| Compound | Symmetry | Case | Functional | Calculated smallest direct gap [eV] | expt. |
|---|---|---|---|---|---|
| PbSrZr2O6 | P4/mmm, #123 | - | DFT (PBEsol) | 3.104 | - |
| ZrRuN2 | R-3m, #166 | strained +3.6% in shear between [0001] and [1-100] | HSE06@PBE | 1.766 | - |
| AsAlO3 | R3m, #160 | 6 GPa | PBEsol+D3(BJ) | 4.190 | - |
| cristobalite-type BPO4 | - | ε_biax = +1.6% in the (001) plane, all other strains zero | HSE06@PBE | 9.407 | - |
| Ti2SnO6 | C222, #21 | - | GW (G0W0 from PBE) | 5.709 | - |
| ordered W0.5Mo0.5O3 | P2_1, #4 | biaxially strained by +1.6% in the (001) plane | WC | 1.053 | - |
| In3GaTe2Se2 | P3m1, #156 | - | HSE06@PBE | 0.796 | - |
| rutile-type ZrO2 | - | - | DFT (PBEsol) | 3.587 | ZrO2 (monoclinic, P21/c): smallest direct gap 5.3 eV (electron energy loss spectroscopy) |
| WMo3S6Se2 | Cm, #8 | biaxially strained by +1.5% in the (100) plane | DFT (PBE) | 1.252 | - |
| In2Ga2AlP5 | Cm, #8 | biaxially strained by +2% in the (010) plane | DFT (PBEsol) | 1.008 | - |
| GaAlPSb | Pmm2, #25 | - | revPBE | 0.472 | - |
| Ga2AlAs3 | P3m1, #156 | at the lattice parameters of Ga2AlP3 | GW (G0W0 from PBEsol) | 2.383 | - |
| elpasolite Cs2NaBiF6 | - | - | GW (G0W0 from PBE) | 7.870 | - |
| Na5AuO2S | P4/mmm, #123 | biaxially strained by -1.6% in the (001) plane | PBE0@PBE | 4.300 | - |
| H2ZrTeO6 | R-3, #148 | - | RPBE | 3.139 | - |
| BiSbS3 | R3m, #160 | - | LDA (VWN) | 0.462 | - |
| rosiaite-type SrSb2O6 | - | -3% axial strain in the [0001] direction | DFT (PBE) | 3.266 | - |
| In2GaAlP4 | Cm, #8 | - | r2SCAN+rVV10 | 1.649 | - |
| Hf2ZrTiO8 | R3m, #160 | 8 GPa | HSE06 hybrid DFT | 3.751 | - |
| NaLiB2F8 | Amm2 | +0.5% biaxial strain in the (010) plane | HSE06@PBE | 10.66 | - |
| Na2TaNbO6 | R3, #146 | ε = +1% along [0001], all other strain components zero | HSE06@PBE | 4.588 | - |
| InGa3Se3S | P3m1, #156 | 4.5 GPa | GW (G0W0 from PBEsol) | 1.509 | - |
| cubic AlLaO3 | Pm-3m | +3% uniaxial strain along [110] | PBE0@PBE | 5.678 | unstrained AlLaO3 (R-3c): band gap 5.6 eV (single crystal, optical measurement) |
| AlGa2P3 | I-4m2, #119 | ε_biax = +3% in the (001) plane, all other strains zero | DFT (PBEsol) | 1.424 | - |